r2SCAN+rVV10 predicts that trigonal TaPb7Se2 in P3m1 has a volume of 28 Å³/atom.

r2SCAN gives rhombohedral Ba2PbThO6 in R-3 a volume of 17 Å³/atom.

r2SCAN gives triclinic Pb2CuIn3S7 in P1 (spin-paired calculation) a volume of 22 Å³/atom.

r2SCAN gives rhombohedral LiPCl6 in R-3 a volume of 22 Å³/atom.

r2SCAN+rVV10 predicts that KB2F7 in C2 has a volume of 16 Å³/atom.

r2SCAN predicts that tetragonal LiMnTe2 in P4/mmm has a volume of 24 Å³/atom.

r2SCAN+rVV10 gives orthorhombic LiSCN (lithium thiocyanate) in Pmmn a volume of 15 Å³/atom.

r2SCAN+rVV10 predicts that orthorhombic Cs3LiAg2Te3 in Pmmn has a volume of 35 Å³/atom.

r2SCAN predicts that tetragonal Mg2PtIn2 in P4/mmm has a volume of 20 Å³/atom.

r2SCAN predicts that AgNbO3 in C2/m has a volume of 15 Å³/atom. As measured, AgNbO3 (Pbcm) has a volume of 12.15 Å³/atom (292 K, diffraction).

r2SCAN gives LuAl2Si2 in P-3m1 a volume of 19 Å³/atom.

r2SCAN+rVV10 predicts that orthorhombic ScIrHCl in Cmcm has a volume of 19 Å³/atom.

r2SCAN predicts that rhombohedral K3SbSe3S in R3c has a volume of 32 Å³/atom.

r2SCAN predicts that tetragonal HfTi2Os3 in P4/mmm has a volume of 15 Å³/atom.

PBEsol predicts that cubic Ti2OsRh in Fm-3m has a volume of 14 Å³/atom.

r2SCAN predicts that aluminate sodalite Cd4Al6O12S has a volume of 15 Å³/atom.

PBEsol gives hexagonal AcPdBi in P63mc a volume of 28 Å³/atom.

PBEsol predicts that Rb2TlIBr2 in P-3m1 has a volume of 35 Å³/atom.

r2SCAN gives trigonal Hf5Ti2C in P-3m1 a volume of 19 Å³/atom.

r2SCAN predicts that tetragonal KMgBi in P4/nmm has a volume of 34 Å³/atom.

r2SCAN+rVV10 predicts that monoclinic Tl2MgSi3Se8 in C2/c has a volume of 27 Å³/atom.

r2SCAN gives cubic LuN (lutetium nitride) in Fm-3m a volume of 13 Å³/atom. In the lab, it shows a volume of 13.53 Å³/atom (diffraction).

r2SCAN+rVV10 predicts that tetragonal SrGa2Te4 in I-4 has a volume of 34 Å³/atom. Measurements on SrGa2Te4 (Cccm) find a volume of 32.54 Å³/atom (diffraction).

rev-vdW-DF2 gives orthorhombic GaTeCl in Pnnm a volume of 29 Å³/atom. In the lab, GaTeCl (Pnnm) shows a volume of 28.80 Å³/atom (diffraction).

LDA predicts that tetragonal CaAu2Ge2 in P4/nmm has a volume of 20 Å³/atom. In experiments on CaAu2Ge2 (I4/mmm), the volume is 20.08 Å³/atom (diffraction).

r2SCAN gives rhombohedral Ca13Mg8Te7O42 in R3 a volume of 12 Å³/atom.

r2SCAN predicts that AgCuGa2O4 in R-3m has a volume of 11 Å³/atom.

PBEsol gives Mg2HfAl5B4 in P-6m2 a volume of 14 Å³/atom.

r2SCAN predicts that Ca2LaSbO6 in Pc has a volume of 14 Å³/atom.

r2SCAN+rVV10 predicts that orthorhombic LiBePO4 (lithium beryllium phosphate) in Pna21 has a volume of 10 Å³/atom.

r2SCAN predicts that hexagonal LaNiSnH2 in P63/mmc has a volume of 15 Å³/atom.

r2SCAN+rVV10 gives monoclinic LiGeClF2 in P21/m a volume of 17 Å³/atom.